First-principles data

crystal, symmetry, case, theory, remark, result, measured
ordered Cd0.5Hg0.5S(11-20) surface, P3m1, 6.3 Å slab, RPBE, -, electron affinity (EA) 4.22 eV, -
Pb2HfTiO6, Amm2, -, DFT-PBE, -, ρ_calc 8.793 g/cm³; average nearest-neighbour interatomic distance 2.046 Å; mean Hf–neighbor distance (5 nearest neighbors) 2.053 Å, -
NbTiGe2(100) surface, Cmmm, 3.6 Å slab, PET-OMAD-S (machine-learned potential), -, E_surf 1.90 J/m2, -
ordered Sn0.5Si0.5C, P-6m2, -, r2SCAN+rVV10, -, volume per atom 17.1 Å³ per atom, -
GaSb-I(110) surface, -, 17.6 Å slab, DFT (LDA), -, electron affinity (EA) 4.24 eV, "electron affinity 4.06 eV (single crystal, (110) face, photoelectric threshold minus gap)"
α-RbC2N3(010) surface, -, 9.8 Å slab, HSE06@PBE, -, valence band maximum below the vacuum level 6.96 eV, -
dhcp Co(0001) surface, -, 6.1 Å slab, EAM (force field), -, E_surf 2.40 J/m2, "Co (phase not stated): mean surface energy 2.282 J/m² (high temperature, printed temperature unit doubtful)"
MoReSe4, -, sheet, DFT-PBE, -, "near-Fermi-level density of states (DOS, window half-width ≈ 0.4 eV) 0.394 states/eV per atom", -
Li2CdMn3O8, R-3m, -, DFT-HSE06, -, calculated maximum gap around the Fermi energy 2.897 eV; calculated electronic gap between occupied and empty levels 2.897 eV; highest spin magnetic moment among all atomic sites 2.707 μB, -
GeSiCSn(11-20) surface, P3m1, 5.6 Å slab, DFT-PBEsol, -, "near-Fermi-level density of states (DOS, window half-width ≈ 0.2 eV) 0.323 states/eV per atom", -
α-SnS, Pnma, -, DFT-PBE, -, calculated Eg 0.91 eV, "band gap 1.1 eV (orthorhombic, approximate)"
SnSi3O8, Cmmm, "neutral O vacancy (next to 3 Si), 24-atom cell, from the pure elements", AM05, doubtful: it includes the strain energy of another functional's geometry, formation energy E_f 6.12 eV, -
InGaO3, R-3, "(0001) surface, 9.5 Å film", DFT-PBE, -, valence band maximum below the vacuum level 6.26 eV, -
ordered Cd0.25Zn0.75S, -, "(11-20) film, slab thickness of about 8 Å, indexed in the ordered cell, S atoms nearest the surface replaced with Se", DFT-PBE, -, "calculated direct gap Eg,dir 2.232 eV", -
beta-InSe, P63/mmc, "sheet, N = 2 layers", r2SCAN+rVV10, -, valence band maximum below the vacuum level 5.95 eV, -
SnGeSi4(010) surface, Imm2, "H-passivated thin film, t = 18.0 Å", DFT (LDA), -, calculated Eg 0.40 eV, -
D0a AlCu3, -, -, DFT (LDA), doubtful: it includes the strain energy of another functional's geometry, formation energy -0.20 eV per atom, AlCu3 (phase not stated): formation enthalpy -16.8 kcal/mol (298 K)
Al3Ga3AsP2Sb3, P31m, -, PBE+D3(BJ), -, formation energy -0.23 eV per atom, -
VTa2C3(001) surface, Immm, 9.3 Å slab, DFT-PBE, -, E_surf 3.43 J/m2, -
ordered Cs0.5Rb0.5GeCl3, Pm, -, DFT-PBEsol, -, calculated Eg 3.59 eV, -
TaSi2, -, "(0001) film, approx. thickness 9 Å, Al instead of the outermost Si", DFT-PBE, -, "near-Fermi-level density of states (DOS, window half-width ≈ 0.2 eV) 0.535 states/eV per atom", -
WVSi4(010) surface, Cmmm, 15.6 Å slab, DFT-r2SCAN, -, "near-Fermi-level density of states (DOS, window half-width ≈ 0.2 eV) 0.486 states/eV per atom", -
ordered Ga0.5Al0.5Sb0.25As0.75(11-20) surface, R3m, 10.4 Å slab, PBE0, -, calculated Eg 1.84 eV, -
SnO2, P6222, -, SevenNet-l3i5 (machine-learned potential), -, volume per atom 23.6 Å³ per atom, SnO2 (P42/mnm): volume 11.91 Å³/atom (diffraction)
CdHg2Te3, P3m1, "(11-20) surface, 4.6 Å film", PET-OMAD-S (machine-learned potential), -, E_surf 0.17 J/m2, -
PtNiAlAs, Pmn21, "(100) surface, 5.6 Å film", DFT-PBE, -, "near-Fermi-level density of states (DOS, window half-width ≈ 0.2 eV) 0.704 states/eV per atom", -
SnMgN2(11-20) surface, P3m1, 8.6 Å slab, DFT-PBE, -, E_surf 1.27 J/m2, -
CdI2-type PtO2, -, "sheet, N = 4 layers", r2SCAN+D3(BJ), -, valence band maximum below the vacuum level 7.25 eV, -
Ga2Zn3GeO8, Cm, -, DFT-PBE, -, me* 0.19 m_0, -
Ga4SnSiO10, Amm2, "N substituting for O (site 2 of 6), 5% N", HSE06@PBE, -, calculated electronic gap between occupied and empty levels 2.202 eV; net spin magnetisation per cell 1 μB; highest spin magnetic moment among all atomic sites 0.271 μB, -
Sb2S3, R-3m, -, HSEsol, -, calculated Eg 0.49 eV, Sb2S3 (Pnma): band gap 1.78 eV (direct)
D019 SnMg3, -, "neutral Mg self-interstitial, calculated in a cell of 24 atoms", DFT-r2SCAN, -, "near-Fermi-level density of states (DOS, window half-width ≈ 0.4 eV) 0.335 states/eV per atom", -